Co<sub>3</sub>IrN (Pm-3m) / PET-OMat-S (machine-learned potential) (remark: without LO-TO splitting) / highest zone-center phonon frequency 512 cm⁻¹
NaBi<sub>2</sub> (Fd-3m) / MACE-MPA-0 (machine-learned potential) (remark: without LO-TO splitting) / highest zone-center phonon frequency 81 cm⁻¹
Pb<sub>2</sub>MgSTeSe (Cm) / PBEsol (remark: without LO-TO splitting) / highest zone-center phonon frequency 242 cm⁻¹
Ti5Ir (C2/m) / PET-MAD-S 1.6 (machine-learned potential) (remark: without LO-TO splitting) / highest zone-center phonon frequency 287 cm⁻¹
C<sub>6</sub>H<sub>4</sub>S<sub>4</sub> (P2<sub>1</sub>/c), P = 3 GPa / r2SCAN+D3(BJ) (remark: without LO-TO splitting) / highest zone-center phonon frequency 3248 cm⁻¹
NaHgTe (C2/m) / r2SCAN (remark: without LO-TO splitting) / highest zone-center phonon frequency 193 cm⁻¹
Pb<sub>4</sub>SiGe<sub>3</sub> (Pmm2) / SevenNet-l3i5 (machine-learned potential) (remark: doubtful: it relaxed to a cell whose proportions differ from the given one's by over 8%; without LO-TO splitting) / highest zone-center phonon frequency 357 cm⁻¹
La2RhAl4Ge2 (I4/mmm) / MACE-MPA-0 (machine-learned potential) (remark: without LO-TO splitting) / highest zone-center phonon frequency 353 cm⁻¹
SrNi<sub>2</sub>In<sub>2</sub> (C2/m) / PET-OMat-S (machine-learned potential) (remark: without LO-TO splitting) / highest zone-center phonon frequency 216 cm⁻¹
WZ AlAs, [0001] axis strained uniaxially by +2% / PBEsol (remark: without LO-TO splitting) / highest zone-center phonon frequency 349 cm⁻¹ [experimental value: unstrained AlAs (zinc blende, F-43m): highest zone-centre phonon 363 cm⁻¹ (Raman)]
Cd<sub>2</sub>PtSn (Cmc2<sub>1</sub>) / MACE-MPA-0 (machine-learned potential) (remark: without LO-TO splitting) / highest zone-center phonon frequency 139 cm⁻¹
Pt<sub>2</sub>NiCoAl<sub>6</sub> (P3m1) / MACE-MPA-0 (machine-learned potential) (remark: without LO-TO splitting) / highest zone-center phonon frequency 369 cm⁻¹
MgGeBi<sub>2</sub> (P4/mmm) / PET-OMat-S (machine-learned potential) (remark: without LO-TO splitting) / highest zone-center phonon frequency 135 cm⁻¹
Ru<sub>5</sub>NiAl<sub>6</sub> (Cmmm) / PET-OMat-S (machine-learned potential) (remark: without LO-TO splitting) / highest zone-center phonon frequency 349 cm⁻¹
CdZn7S5Se3 (P3m1) / Stillinger-Weber (force field) (remark: without LO-TO splitting) / highest zone-center phonon frequency 456 cm⁻¹
Mg3WNi12 (P4/mmm) / SevenNet-l3i5 (machine-learned potential) (remark: without LO-TO splitting) / highest zone-center phonon frequency 323 cm⁻¹